DFT results

## beta-NbPt3
vdW-DF2 results
mean atomic volume: 17.4 Å3/atom
experiment: volume 15.35 Å³/atom (diffraction)

## BaV6O11 (space group P63/mmc)
vdW-DF3-opt2 results
mean atomic volume: 10.4 Å3/atom

## yttrium aluminum garnet (YAG)
PBEsol results
mean atomic volume: 10.8 Å3/atom
experiment: volume 10.83 Å³/atom (diffraction)

## dicopper antimonide (Cu2Sb) (space group P4/nmm)
HSEsol results
mean atomic volume: 15.8 Å3/atom
experiment: volume 16.28 Å³/atom (diffraction)

## LaRu4P12 (space group Im-3)
optB88-vdW results
mean atomic volume: 15.9 Å3/atom

## D03 trimanganese silicide
PBE+D3 results
mean atomic volume: 10.8 Å3/atom
experiment: volume 11.67 Å³/atom (diffraction)

## hexagonal yttrium manganite (space group P6_3cm)
r2SCAN+rVV10 results
mean atomic volume: 12.2 Å3/atom
experiment: volume 12.49 Å³/atom (diffraction)

## galena (PbS) (space group Fm-3m)
BEEF-vdW results
mean atomic volume: 27.8 Å3/atom
experiment: volume 26.06 Å³/atom (250 K, diffraction)

## schafarzikite (FeSb2O4)
PBE+U results
mean atomic volume: 16.8 Å3/atom
experiment: volume 15.60 Å³/atom (diffraction)

## perovskite YTiO3 (space group Pnma)
optB86b-vdW results
mean atomic volume: 11.4 Å3/atom
experiment: volume 11.55 Å³/atom (293 K, diffraction)

## gallium tribromide (GaBr3) (space group P2_1/c)
LAK results
mean atomic volume: 32.9 Å3/atom
experiment: volume 32.76 Å³/atom (diffraction)

## 3R-cuprous chromite
optB88-vdW results
mean atomic volume: 10.9 Å3/atom
experiment: volume 10.91 Å³/atom (diffraction)

## B2 RuGa
BLYP results
mean atomic volume: 14.6 Å3/atom
experiment: volume 13.64 Å³/atom (diffraction)

## CoNb2O6 (space group Pbcn)
revPBE+D3 results
remark: D3 may have made this false
mean atomic volume: 11.3 Å3/atom
experiment: volume 11.32 Å³/atom (diffraction)

## CrBr3 (space group R-3)
vdW-DF2 results
mean atomic volume: 29.4 Å3/atom
experiment: volume 25.74 Å³/atom (diffraction)

## CrCl3 (space group C2/m)
vdW-DF-cx results
mean atomic volume: 22.4 Å3/atom
experiment: CrCl3 (P3212): volume 22.60 Å³/atom (diffraction)